DFT results

Measurements on SiC (3C, F-43m) find a smallest direct gap of 6.0 eV (298 K). Calculations on 27H-SiC [P3m1] with DD-RSH-CAM yield a computed smallest direct gap of 4.284 eV.
Calculations on Mg4N2Se [Cmcm] with LDA yield a computed smallest direct gap of 1.102 eV.
With r2SCAN+D3(BJ), we obtain for Al15La3Si5O37 [Cc] (remark: doubtful: the cell isn't fully relaxed) a computed smallest direct gap of 4.755 eV.
With PBEsol+D3, we obtain for CsKTeF6 [P312] (+2.4% shear strain between [0001] and [11-20]) a computed smallest direct gap of 4.144 eV.
Calculations on P2-NaCoO2 [P63/mmc] with MS2 yield a computed smallest direct gap of 2.334 eV.
With TPSS, we obtain for SrO6Br2 [C2/c] a computed smallest direct gap of 4.391 eV.
Calculations on Cd2GeSe4 [Aem2] with HSE06 yield a computed smallest direct gap of 0.635 eV.
With rVV10, we obtain for C10H14N4O3 [P-1] (at 2 GPa) a computed smallest direct gap of 2.480 eV.
With GW (G0W0@HSE06), we obtain for Ag3GeF7 [R3m] (+3% uniaxial strain along [11-20], other dimensions held) a computed smallest direct gap of 4.087 eV.
Calculations on Sc2CdO4 [P-42m] with HSE06 yield a computed smallest direct gap of 4.386 eV, a Voigt–Reuss–Hill shear modulus of 25.63 GPa, an aggregate Young's modulus Y (VRH) of 69.63 GPa, an elastic stiffness coefficient c11 of 105.1 GPa, an elastic stiffness coefficient c12 of 86.18 GPa and an elastic stiffness coefficient c13 of 66.91 GPa.
Calculations on HgMoO4 [C2/c] (on the lattice of MnMoO4) with rVV10 yield a computed smallest direct gap of 1.599 eV.
With GW (G0W0@PBE), we obtain for Ga4Ca2SrO9 [R32] (on the lattice of SrCa2In4O9) a computed smallest direct gap of 2.321 eV.
Calculations on XeN2O4F2 [P-1] with HSE06+D3(BJ) yield a computed smallest direct gap of 4.528 eV, a Voigt–Reuss–Hill shear modulus of 4.44 GPa, an aggregate Young's modulus Y (VRH) of 11.13 GPa and a ν_VRH of 0.254.
Calculations on C16H4Cl4N4 [P-1] (-0.5% biaxial strain in the (010) plane) with GW (G0W0@HSE06) yield a computed smallest direct gap of 3.388 eV.
Calculations on Ag2PbSnO4 [P-6m2] (at 6 GPa) with r2SCAN (remark: doubtful) yield a computed smallest direct gap of 0.707 eV.
Experiment gives BN (hexagonal (h-BN), P63/mmc) a smallest direct gap of 6.45 eV (film, doped, 300 K, photocurrent excitation spectroscopy). Calculations on BN [Fmm2] (+3% shear strain between [100] and [010]) with r2SCAN+rVV10 (remark: doubtful: the k-points may have missed a band edge, or a crossing of bands) yield a computed smallest direct gap of 5.170 eV.
Calculations on ZnUSr2O6 [Fm-3m] with HSE06 yield a computed smallest direct gap of 3.596 eV.
In the lab, unstrained Ga2S3 (α, monoclinic, Cc) shows an optical gap of 3.44 eV. With HSEsol, we obtain for α′-digallium trisulfide [Cc] (+3.6% biaxial strain in the (001) plane) a computed smallest direct gap of 2.819 eV.
With PBEsol, we obtain for Zr3HfSi2C6 [P3m1] a computed smallest direct gap of 0.744 eV.
Calculations on NbTlBa2O6 [R-3] (+1.6% uniaxial strain along [0001], other dimensions held) with HSE06 yield a computed smallest direct gap of 3.800 eV, a strain energy of 2.578 meV/atom and a longitudinal stress in uniaxial tension (+) or compression (−) of 3.431 GPa.
With sX-LDA, we obtain for Sn2ZnCdTe4 [P3m1] (-1% biaxial strain in the (0001) plane) a computed smallest direct gap of 0.384 eV.
As measured, Bi2OS2 (P4/nmm) has an optical gap of 0.99 eV (from a Tauc plot that assumes a direct transition, at an unstated temperature, by diffuse reflectance, on a powder). With r2SCAN+rVV10, we obtain for Bi2OS2 [P4/nmm] a computed smallest direct gap of 1.073 eV.
With SCAN0, we obtain for AlGaN2 [P3m1] (+2.4% uniaxial strain along [11-20]) a computed smallest direct gap of 4.609 eV.
With HSE06+D3(BJ), we obtain for C2I4O2Pt2 [C2/c] (at 2 GPa) a computed smallest direct gap of 2.446 eV and a hole effective mass (harmonic mean over directions) of 1.451 mₑ.
With HSE06+D3, we obtain for P2Te2S [R-3m] a computed smallest direct gap of 1.092 eV.
With HSEsol, we obtain for YbBO3 [R-3c] (remark: 4f levels left out) a computed smallest direct gap of 7.333 eV and a median optical transition energy of 13.10 eV.
With GLLB-SC, we obtain for ZrAl4GeS10 [Amm2] a computed smallest direct gap of 1.556 eV.
With mBEEF, we obtain for NiZnC4N4 [P42/mcm] (at 3 GPa) a computed smallest direct gap of 3.480 eV.
When NaTaO3 (perovskite, Pnma) is measured, the band gap is 4.0 eV (approximate). Calculations on cubic perovskite sodium metatantalate with r2SCAN yield a computed smallest direct gap of 3.568 eV.
With PBEsol, we obtain for CdCa3O4 [Pmmm] a computed smallest direct gap of 2.667 eV.
With QSGW, we obtain for BaKP [F-43m] (-1.2% biaxial strain in the (110) plane) a computed smallest direct gap of 2.534 eV.
With HLE17, we obtain for Pt4Zr2HfSb4 [I-42m] a computed smallest direct gap of 1.345 eV.